DFT results

In the lab, FeF2 (P42/mnm) shows a = 4.7, c = 3.3 Å (rutile).
Q: What does LAK give for rutile FeF2 (space group P42/mnm)?
A: The lattice parameter a is 4.667 Å and the c-axis lattice parameter is 3.376 Å.

As measured, NaSi3BO8 (P-1) has a bulk modulus of 69.8 GPa (triclinic feldspar, B ordered in T1o, single crystal, 300 K, high-pressure single-crystal X-ray diffraction).
Task: estimate the r2SCANh, Reuss's bound, as under hydrostatic pressure result for NaSi3BO8 (space group P-1).
Answer: bulk modulus B0 71 GPa

Q: What does r2SCAN+rVV10 give for perovskite YTiO3 (space group Pnma)?
A: The E_form is -3.6 eV/atom.

Experiment gives Bi3(TeO6)(BO3) (P63) a volume of 13.97 Å³/atom (293 K, diffraction).
Task: estimate the PBEsol result for Bi3(TeO6)(BO3) (space group P63, No. 173).
Answer: volume 14 A^3/atom

Experimentally, TlBiTe2 (R-3m) has a = 4.509, c = 23.13 Å (F5_1).
Q: What does r²SCAN give for TlBiTe2 (space group R-3m, No. 166)?
A: The lattice parameter a is 4.555 Å and the c-axis lattice parameter is 23.824 Å.

In experiments on BiMn2O5 (Pbam), a = 7.53, b = 8.528, c = 5.754 Å (orthorhombic Pbam, phase P1 (magnetic ground state), 10 K, synchrotron powder XRD, on the paper's own axes).
Q: What does PBE+D3 give for mullite-type BiMn2O5?
A: The lattice parameter a is 7.502 Å, the lattice constant b is 8.589 Å and the c-axis lattice parameter is 5.737 Å.

When CsBr (Pm-3m) is measured, the band gap is 7.3 eV.
Q: What does r2SCAN0 give for CsCl-type CsBr (space group Pm-3m, No. 221) (on the r2SCAN+rVV10 structure)?
A: The theoretical band gap is 6.9 eV.

Q: What does B3LYP give for Cu3N (space group Pm-3m, No. 221) (remark: the highest polar mode's)?
A: The TO phonon frequency at Γ is 615 cm⁻¹.

Experimentally, ZnSiAs2 (I-42d) has an electronic permittivity of 10.475 (along c).
Q: What does HSE06 give for chalcopyrite ZnSiAs2 (space group I-42d, No. 122)?
A: The ion-clamped dielectric constant is 10.3.

Q: What does r2SCAN0 give for MnSiO3 (space group P21/c)?
A: The spin moment of manganese is 4.26 μ_B.

When KI (Fm-3m) is measured, the Debye temperature is 132 K (rocksalt, calorimetric, low-temperature limit).
Q: What does r2SCAN0 give for rock-salt KI?
A: The Debye temperature TD is 137 K.

Q: What does PBE0 give for CeRu2Si2 (space group I4/mmm)?
A: The E_form is -1.1 eV/atom.

Q: What does vdW-DF-cx give for Co3O4 (space group Fd-3m, No. 227)?
A: The theoretical band gap is 0.3 eV.

Task: estimate the r²SCAN result for Bi12GeO20 (space group I23, No. 197).
Answer: ion-clamped dielectric constant 5.67

As measured, LiOH (P4/nmm) has a volume of 9.08 Å³/atom (diffraction).
Q: What does HSE06 give for LiOH (space group P4/nmm, No. 129)?
A: The volume is 9 A^3/atom.

In the lab, I (Cmce) shows a volume of 42.63 Å³/atom (diffraction).
Task: estimate the rVV10 result for orthorhombic I.
Answer: volume 41 A^3/atom

As measured, Cs (Im-3m) has a = 6.14 Å (bcc, 298 K).
Task: estimate the vdW-DF2 result for Cs (space group Im-3m).
Answer: lattice parameter a 5.990 Å

Task: estimate the r2SCAN+D4 result for LaNiO2 (space group P4/mmm).
Answer: effective isotropic shear modulus μ 74.9 GPa, isotropic modulus of elasticity E 195 GPa, ν (polycrystalline) 0.300, elastic modulus C11 328 GPa, elastic modulus C12 143 GPa and elastic modulus C13 70.4 GPa

Experiment gives Mg2SiO4 (Pnma) a bulk modulus of 129 GPa (olivine, single crystal, Brillouin scattering).
Task: estimate the rev-vdW-DF2 result for forsterite (Mg2SiO4) (space group Pnma).
Answer: bulk modulus B0 123 GPa

Q: What does HSEsol give for phenacite (Be2SiO4)?
A: The ion-clamped dielectric constant is 2.72.

Measurements on Na3WO4Cl (P4/nmm) find a volume of 16.83 Å³/atom (293 K, diffraction).
Q: What does PBE+U give for Na3WO4Cl (space group P4/nmm)?
A: The volume is 17 A^3/atom.

Q: What does r2SCAN0 give for La4InSbS9 (space group P41212, No. 92)?
A: The E_form is -2.0 eV/atom.

In the lab, MgAl2O4 (Fd-3m) shows a bulk modulus of 202 GPa (spinel, adiabatic).
Task: estimate the SCAN result for normal spinel MgAl2O4.
Answer: bulk modulus B0 206 GPa

Experiment gives As2S3 (P21/c) a band gap of 2.5 eV (monoclinic).
Q: What does r2SCAN with spin-orbit coupling give for orpiment (As2S3) (on the r2SCAN+rVV10 structure)?
A: The theoretical band gap is 2.1 eV.